{"compound": "SnSbF", "space_group": "P-6m2", "method": "PBE+D3(BJ)", "remark": "doubtful", "⟨v_F⟩ [10⁵ m/s]": 7.251}
{"compound": "Au3Pd", "space_group": "Pm-3m", "system": "in the unit cell of NiAu3", "method": "DFT (LDA)", "remark": "doubtful", "⟨v_F⟩ [10⁵ m/s]": 9.752}
{"compound": "AuCuSnBi", "space_group": "P3m1", "method": "DFT-PBE", "remark": "doubtful", "⟨v_F⟩ [10⁵ m/s]": 7.936}
{"compound": "CsCl-type AgLi", "space_group": "Pm-3m", "method": "DFT-r2SCAN", "remark": "doubtful", "⟨v_F⟩ [10⁵ m/s]": 9.296}
{"compound": "CrB-type SrSi", "method": "DFT-r2SCAN", "remark": "doubtful", "⟨v_F⟩ [10⁵ m/s]": 3.658}
{"compound": "Bi2SnPb", "space_group": "R3m", "system": "external pressure of 6 GPa", "method": "DFT (LDA)", "remark": "doubtful", "⟨v_F⟩ [10⁵ m/s]": 9.719}
{"compound": "GaInNAs", "space_group": "P3m1", "method": "revPBE", "remark": "doubtful", "⟨v_F⟩ [10⁵ m/s]": 3.456}
{"compound": "GaTlNP", "space_group": "R3m", "system": "external pressure of 3 GPa", "method": "DFT-PBEsol", "remark": "doubtful", "⟨v_F⟩ [10⁵ m/s]": 7.819}
{"compound": "BiI", "space_group": "P63/mmc", "method": "r²SCAN+D3(BJ)", "⟨v_F⟩ [10⁵ m/s]": 4.919}
{"compound": "BiCd2Cl", "space_group": "R3m", "system": "in the unit cell of Hg2BiCl", "method": "DFT-PBE", "remark": "doubtful", "⟨v_F⟩ [10⁵ m/s]": 3.210}
{"compound": "CoNiO2", "space_group": "R-3m", "system": "in the unit cell of PtCoO2", "method": "DFT-PBE", "⟨v_F⟩ [10⁵ m/s]": 1.458, "largest on-site spin moment [Bohr magnetons]": 0.782}
{"compound": "ZrHfN2", "space_group": "P-6m2", "system": "+1.6% [1-100] uniaxial strain", "method": "DFT-PBE", "remark": "doubtful", "⟨v_F⟩ [10⁵ m/s]": 4.676}
{"compound": "MgGePAs", "space_group": "R3m", "method": "PBE+D3(BJ)", "remark": "doubtful", "⟨v_F⟩ [10⁵ m/s]": 3.184}
{"compound": "AuNiPdSn", "space_group": "P3m1", "method": "DFT (LDA)", "⟨v_F⟩ [10⁵ m/s]": 3.907}
{"compound": "TaSiCSn", "space_group": "Pmm2", "method": "DFT-PBEsol", "remark": "doubtful", "⟨v_F⟩ [10⁵ m/s]": 3.163}
{"compound": "PbHgSTe", "space_group": "P4/mmm", "system": "external pressure of 1.5 GPa", "method": "DFT-PBE", "⟨v_F⟩ [10⁵ m/s]": 6.466}
{"compound": "AgMo", "space_group": "Cmmm", "system": "+2% [001] uniaxial strain", "method": "DFT-PBEsol", "remark": "doubtful", "⟨v_F⟩ [10⁵ m/s]": 4.930}
{"compound": "NiMnCoFe", "space_group": "Pmmm", "system": "in the unit cell of FeCoPtNi", "method": "DFT-PBEsol", "⟨v_F⟩ [10⁵ m/s]": 2.262, "largest on-site spin moment [Bohr magnetons]": 2.904}
{"compound": "CdAu3", "space_group": "Pm-3m", "system": "external pressure of 6 GPa", "method": "AM05", "remark": "doubtful", "⟨v_F⟩ [10⁵ m/s]": 11.01}
{"compound": "V2MoRu", "space_group": "Fm-3m", "system": "at 3 GPa", "method": "SCAN", "remark": "doubtful", "⟨v_F⟩ [10⁵ m/s]": 3.149}
{"compound": "BaSc2Zr", "space_group": "P-6m2", "system": "on the lattice of BaY2Zr", "method": "DFT-PBE", "remark": "doubtful", "⟨v_F⟩ [10⁵ m/s]": 1.956}
{"compound": "CsCl-type MnV", "system": "sheared by +5.4% between the [001] and [110] axes", "method": "AM05", "⟨v_F⟩ [10⁵ m/s]": 4.918}
{"compound": "δ-TaN", "space_group": "Fm-3m", "method": "revPBE", "⟨v_F⟩ [10⁵ m/s]": 9.872}
{"compound": "L12 AuPd3", "system": "biaxially strained by +2% in the (110) plane, cell otherwise fixed", "method": "DFT-r2SCAN", "remark": "doubtful", "⟨v_F⟩ [10⁵ m/s]": 2.595}
{"compound": "CuNi", "space_group": "Pm-3m", "method": "DFT-PBEsol", "⟨v_F⟩ [10⁵ m/s]": 2.160, "arithmetic mean of the Voigt and Reuss shear moduli [GPa]": 43.93, "elastic stiffness c44 [GPa]": 138.1, "largest on-site spin moment [Bohr magnetons]": 0.126}
{"compound": "NaP", "space_group": "P4/mmm", "method": "PW91", "remark": "doubtful", "⟨v_F⟩ [10⁵ m/s]": 11.48}
{"compound": "AgZn", "space_group": "P4/mmm", "system": "started as Cmmm", "method": "revPBE+D3(BJ)", "remark": "doubtful", "⟨v_F⟩ [10⁵ m/s]": 14.40}
{"compound": "Ti2SeS", "space_group": "Imm2", "system": "biaxially strained by +1.5% in the (100) plane, cell otherwise fixed", "method": "DFT-PBEsol", "⟨v_F⟩ [10⁵ m/s]": 2.152}
{"compound": "AlB2-type HoB2", "system": "+2% (0001) biaxial strain", "method": "DFT-PBE", "⟨v_F⟩ [10⁵ m/s]": 2.695, "largest on-site spin moment [Bohr magnetons]": 3.785, "strain-induced change in total energy [meV atom⁻¹]": 10.53, "⟨σ_∥⟩ (tension positive) [GPa]": 6.936}
{"compound": "FeCo2Si", "space_group": "Fm-3m", "method": "DFT-r2SCAN", "⟨v_F⟩ [10⁵ m/s]": 8.949, "largest on-site spin moment [Bohr magnetons]": 3.102, "measured": "ordered moment 2.6 μB (L2_1 full Heusler, for Fe, 300 K, XMCD at L2)"}
{"compound": "ZrCl", "space_group": "F-43m", "method": "DFT-PBEsol", "remark": "doubtful", "⟨v_F⟩ [10⁵ m/s]": 3.654}
{"compound": "AgNi", "space_group": "R-3m", "method": "DFT-r2SCAN", "⟨v_F⟩ [10⁵ m/s]": 3.317}